Calculated properties

r2SCAN+rVV10 predicts that In<sub>2</sub>TeSe<sub>5</sub> (No. 1) has an E<sub>f</sub> of -0.4 eV per atom.

HSE06 predicts that CoTe (P63/mmc) has a calculated energy gap of 0.0 eV.

HSE06 predicts that AlCa<sub>2</sub>Li<sub>9</sub>NF<sub>13</sub> (No. 139) has a B (HSE06) of 80 GPa, a shear modulus (HSE06) of 52 GPa and a modulus of elasticity (HSE06) of 128 GPa.

r2SCAN gives Na<sub>6</sub>Cd<sub>2</sub>O<sub>8</sub> (No. 160) a crystal density of 3.97 g/cm3, an energy above the convex hull of competing phases of 45 meV atom⁻¹ and a cohesive energy per atom of 3.12 eV per atom.

r2SCAN gives intermetallic Co<sub>2</sub>NiAl<sub>4</sub> (No. 139) a mean atomic volume of 13 Å³/atom.

r2SCAN+rVV10 gives Cu<sub>5</sub>Sn<sub>2</sub>Ta<sub>2</sub>Te<sub>10</sub> (copper tin tantalum telluride) (No. 81) a net magnetic moment μ of 0.0 μB/atom.

r2SCAN predicts that AlCoMgGeO<sub>6</sub> (No. 148) has a B<sub>0</sub> of 236 GPa.

r2SCAN predicts that Mo<sub>7</sub>N<sub>24</sub> (molybdenum nitride) (No. 229) has a mean atomic volume of 18 Å³/atom.

r2SCAN+U gives zircon-type gadolinium chromate(V) a mean atomic volume of 14 Å³/atom. Experiment gives it a volume of 13.66 Å³/atom (diffraction).

r2SCAN+rVV10 predicts that MoBiSbSe<sub>5</sub> (No. 2) has a mean atomic volume of 26 Å³/atom.

r2SCAN gives Ni<sub>7</sub>B (nickel boride) (No. 12) (remark: the magnetic order is undecided) a max. atomic moment of 0.83 Bohr magnetons, a net magnetization of 0.45 T, an absolute DOS spin polarization at E<sub>F</sub> of 54 % and an energy by which FM order is favored over the best competing order of 0.0 meV per magnetic atom.

r2SCAN+U predicts that Li<sub>3</sub>FeO<sub>6</sub> (No. 182) has a mean atomic volume of 10 Å³/atom.

r2SCAN predicts that CuZr<sub>2</sub>MoN<sub>4</sub> (copper zirconium molybdenum nitride) (No. 5) has a crystal density of 6.69 g/cm3, an energy above the convex hull of competing phases of 87 meV atom⁻¹, a cohesive energy per atom of 6.14 eV per atom and a Fermi-level density of states of 0.11 per eV per atom.

r2SCAN+rVV10 gives MoSe (molybdenum selenide) (No. 12) a mean atomic volume of 20 Å³/atom.

r2SCAN+rVV10 gives Ir<sub>2</sub>VO<sub>7</sub> (iridium vanadium oxide) (No. 14) a calculated energy gap of 0.0 eV.

r2SCAN gives ZnMnO<sub>2</sub> (zinc manganese oxide) (No. 156) a shear modulus of elasticity of 31 GPa and a Young modulus of 87 GPa.

r2SCAN+rVV10 predicts that a (1 0 2)-oriented surface of TiMoCo<sub>2</sub>Si<sub>2</sub> (titanium molybdenum cobalt silicide) (No. 122) (no spin) has a surface energy of 3.1 J/m².

r2SCAN+D4 predicts that Hf<sub>2</sub>SeBr<sub>2</sub> (No. 194) has an E<sub>f</sub> of -1.3 eV per atom.

r2SCAN predicts that NbGa<sub>3</sub>B<sub>2</sub> (niobium gallium boride) (No. 38) has a mean atomic volume of 15 Å³/atom.

r2SCAN+U gives Mo<sub>5</sub>O<sub>12</sub> (molybdenum oxide) (No. 230) a mean atomic volume of 17 Å³/atom.

r2SCAN gives intermetallic MgRu (No. 129) a net magnetic moment μ of 0.0 μB/atom.

r2SCAN predicts that NaBO2 (I-42d) has a net magnetic moment μ of 0.0 μB/atom.

r2SCAN+rVV10 gives NaLiMgTe<sub>2</sub> (sodium lithium magnesium telluride) (No. 156) an E<sub>f</sub> of -1.1 eV per atom.

r2SCAN predicts that a (1 0 0)-oriented surface of intermetallic MnFe<sub>2</sub> (No. 63) has a work function Φ of 3.9 eV.

r2SCAN+U predicts that cobalt(II) pyroarsenate (Co<sub>2</sub>As<sub>2</sub>O<sub>7</sub>) (No. 5) (remark: the crystal is unstable) has a reaction energy for O<sub>2</sub> evolution of 2.62 eV per molecule.

r2SCAN gives Mn2Ga6P (P3m1) an E<sub>f</sub> of -0.1 eV per atom.

r2SCAN+rVV10 predicts that LiYMo3O8 (P3m1) has a calculated energy gap of 1.5 eV.

r2SCAN+rVV10 predicts that RhOSe (No. 147) has a crystal density of 6.94 g/cm3, an energy above the convex hull of competing phases of 186 meV atom⁻¹, a cohesive energy per atom of 4.37 eV per atom and a Fermi-level density of states of 0.77 per eV per atom.

r2SCAN gives NiSi<sub>9</sub> (nickel silicide) (No. 147) a mean atomic volume of 19 Å³/atom.

r2SCAN gives NbCr2AlC2 (P63/mmc) a crystal density of 5.79 g/cm3, an energy above the convex hull of competing phases of -6 meV atom⁻¹, a cohesive energy per atom of 5.67 eV per atom and a Fermi-level density of states of 0.28 per eV per atom.

r2SCAN+rVV10 predicts that CaBr<sub>2</sub>F<sub>8</sub> (No. 124) has a B<sub>0</sub> of 20 GPa.

r2SCAN gives TiRuGe (titanium ruthenium germanide) (No. 62) a mean atomic volume of 15 Å³/atom.